DFT-HSE06 predicts that CdSmCsSe$_{3}$ in No. 63 (remark: 4f levels left out) has a theoretical band gap of 3.00 eV. As measured, CdSmCsSe3 (Cmcm) has a band gap of 2.47 eV (single crystal, (010) face).
DFT-PBEsol gives LiOH (lithium hydroxide) in No. 129 an atomic volume of 8.8 Å³ per atom. Measurements on LiOH (P4/nmm) find a volume of 9.08 Å³/atom (diffraction).
optB86b-vdW predicts that GaTi$_{2}$ in No. 194 has a lattice constant a of 4.499 Å and a length of lattice vector c of 5.410 Å. As measured, GaTi2 (P63/mmc) has a = 4.51, c = 5.5 Å (Ni2In type, approximate composition, X-ray diffraction).
HSE06+D3 predicts that perovskite potassium copper trifluoride in No. 140 has a theoretical minimum direct band gap of 4.51 eV.
revPBE+D3 predicts that NaMnF$_{3}$ (sodium manganese trifluoride) in No. 62 (remark: in its own antiferromagnetic order) has a net magnetization of 0.00 μB per atom.
vdW-DF2 predicts that scheelite-type strontium molybdate in No. 88 has a heat of formation of -2.95 eV/atom. Experiment gives it a formation enthalpy of -370 kcal/mol (298 K).
revPBE predicts that Nb2SnC MAX phase in P63/mmc has a lattice constant a of 3.276 Å and a length of lattice vector c of 13.976 Å. In experiments on it, a = 3.238 Å (powder, X-ray diffraction).
revPBE+D3 predicts that fluorite-type barium fluoride has a bulk elastic modulus of 51 GPa. Experiment gives it a bulk modulus of 57 GPa (cubic, 293 K, polycrystal average from single-crystal data).
B3LYP predicts that AgVO2(IO3)2 in Pccn (remark: it relaxed far from the starting structure) has a lattice constant a of 10.803 Å, a unit cell dimension b of 19.346 Å and a length of lattice vector c of 14.336 Å.
AM05 predicts that Gd$_{2}$O$_{3}$ (gadolinium(III) oxide) in No. 206 has a site-resolved spin magnetic moment of Gd of 6.78 Bohr magnetons.
r2SCAN+D3 predicts that α-AlLiSi$_{2}$O$_{6}$ has a heat of formation of -3.07 eV/atom. When it is measured, the formation enthalpy is -730.1 kcal/mol, or -3.166 eV/atom (α spodumene, 298 K).
PBE+D3 gives Li$_{2}$GeO$_{3}$ (lithium metagermanate) in No. 36 an atomic volume of 10.6 Å³ per atom. Experiment gives Li2GeO3 (Cmc21) a volume of 10.66 Å³/atom (diffraction).
MS2 predicts that Ni2P in P-62m has a lattice constant a of 5.799 Å and a length of lattice vector c of 3.328 Å. Measurements on it find a = 5.864 Å (Fe2P type, annealed at 850 C, XRD).
r2SCAN+rVV10 gives CrCl$_{2}$ (chromous chloride) in No. 58 a heat of formation of -1.45 eV/atom. When it is measured, the formation enthalpy is -395.4 kJ/mol (orthorhombic, 298 K).
DFT-HSE06 gives RbAg2SbS4 in P3221 a theoretical band gap of 1.84 eV.
vdW-DF3-opt2 gives Co$_{3}$LuB$_{2}$ in No. 191 a longitudinal wave velocity v$_{l}$ of 6.39 km/s, a shear sound velocity of 3.68 km/s and a θ$_{D}$ of 556 K. Experimentally, Co3LuB2 (P6/mmm) has a Debye temperature of 476 K (calorimetric, specific heat).
PBE+D3 gives galaxite (manganese aluminum oxide) (remark: D3 may have made this false) a heat of formation of -2.63 eV/atom. As measured, it has a formation enthalpy of -501.4 kcal/mol (spinel, 298 K).
r2SCANh predicts that alpha-beryllia has an atomic volume of 6.8 Å³ per atom. Experiment gives it a volume of 6.90 Å³/atom (diffraction).
rVV10 predicts that gray arsenic has a bulk elastic modulus of 42 GPa. When As (R-3m) is measured, the bulk modulus is 41.2 GPa (single crystal, single-crystal X-ray diffraction in helium at room temperature).
RPBE predicts that AlCl3 in C2/m has an atomic volume of 29.4 Å³ per atom. When AlCl3 (C2/m) is measured, the volume is 22.09 Å³/atom (diffraction).
DFT-r2SCAN predicts that rhombohedral Bi2Te3 in R-3m has a cohesive energy (E$_{c}$) of 2.55 eV/atom. As measured, it has a cohesive energy of 2.34 eV per atom (heats of formation).
OFR2 gives alpha-MnAs in P63/mmc a site-resolved spin magnetic moment of Mn of 3.06 Bohr magnetons and a site-resolved spin magnetic moment of As of 0.11 Bohr magnetons. Measurements on it find an ordered moment of 2.7 μB (NiAs type, powder, for Mn, 293 K, magnetic form factor extrapolated to zero scattering vector, neutron diffraction) and an ordered moment of 0.23 μB (NiAs type, for As, antiparallel to Mn moment, ferromagnetic state, neutron diffraction).
r2SCAN+D3 predicts that rutile magnesium fluoride (remark: without LO-TO splitting) has an ω$_{max}$(Γ) of 525 cm-1. Measurements on MgF2 (P42/mnm) find a highest zone-centre phonon of 511.2 cm⁻¹ (rutile, single crystal, 300 K, Raman spectroscopy).
DFT-PBE predicts that Rb2CO3 in P21/c has a heat of formation of -1.74 eV/atom. Experimentally, it has a formation enthalpy of -269.6 kcal/mol, or -1.949 eV/atom (298 K).
AM05 gives YbNaS$_{2}$ in No. 166 a lattice constant a of 3.905 Å and a length of lattice vector c of 19.865 Å. When YbNaS2 (R-3m) is measured, a = 3.91, c = 20 Å (diffraction).
rev-vdW-DF2 predicts that CuBa$_{2}$TeO$_{6}$ in No. 12 has a lattice constant a of 10.338 Å, a unit cell dimension b of 5.722 Å, a length of lattice vector c of 10.206 Å and a lattice parameter β of 107.36 °.
optB86b-vdW predicts that zinc-blende ZnS in No. 216 has a heat of formation of -0.85 eV/atom. Experimentally, it has a formation enthalpy of -206 kJ/mol (zincblende, 298.15 K).
B3LYP gives hcp Tm in P63/mmc a θ$_{D}$ of 188 K. As measured, Tm (P63/mmc) has a Debye temperature of 200 K (low-temperature limit).
revPBE+D3 gives Cr$_{2}$GaC (chromium gallium carbide) in No. 194 a bulk elastic modulus of 190 GPa. As measured, it has a bulk modulus of 188 GPa (powder, synchrotron XRD in a diamond anvil cell to 50 GPa).
PBE+D3 predicts that Mg7Si4O14(OH)2 in C2 has an atomic volume of 9.4 Å³ per atom. Experiment gives Mg7Si4O14(OH)2 (Pmma) a volume of 9.28 Å³/atom (diffraction).
RPBE predicts that Fe$_{2}$(SeO$_{3}$)$_{3}$ (ferric selenite) in No. 176 has a heat of formation of -0.80 eV/atom. In the lab, Fe2(SeO3)3 (phase not stated) shows a formation enthalpy of -1706.2 kJ/mol (298 K).
optB86b-vdW gives Zn$_{3}$As$_{2}$ (zinc arsenide) in No. 137 a lattice constant a of 8.359 Å and a length of lattice vector c of 11.756 Å. Experiment gives Zn3As2 (P42/nmc) a = 8.33, c = 11.78 Å.